DFT results

We ran TPSS on NiSi (space group #59) (-2.25% uniaxial deformation along [100]) and found that its average volume per atom is 11.2 A^3/atom. As measured, unstrained NiSi (Pnma) has a volume of 12.10 Å³/atom (diffraction).
We ran r2SCAN meta-GGA on Ag2PbGeO4 (space group #164) (at a pressure of 2 GPa) and found that its average volume per atom is 14.9 A^3/atom.
We ran DFT (PBE) on Ta3NbC4 (space group Pmm2) (+0.5% uniaxial strain along [001]) and found that its average volume per atom is 11.7 A^3/atom.
When TaW2MoSe8 (space group #156) ((0001) plane strained biaxially by -2.4%) is calculated with PBE+D3(BJ), the average volume per atom is 19.4 A^3/atom.
When Al5P2As3 (space group #119) (+1% uniaxial deformation along [100]) is calculated with GFN1-xTB (tight binding), the average volume per atom is 21.6 A^3/atom.
When 51R-SiC (space group #160) ((0001) plane strained biaxially by +1.5%) is calculated with EDIP (force field), the average volume per atom is 10.6 A^3/atom. Experiment gives unstrained SiC (51-layer polytype, R3m) a volume of 10.34 Å³/atom (diffraction).
When CrMn2Si (space group #225) is calculated with DFT-LDA, the average volume per atom is 10.4 A^3/atom.
We ran PET-OMat-S (machine-learned potential) on RuBiO3 (space group #221) and found that its average volume per atom is 12.6 A^3/atom.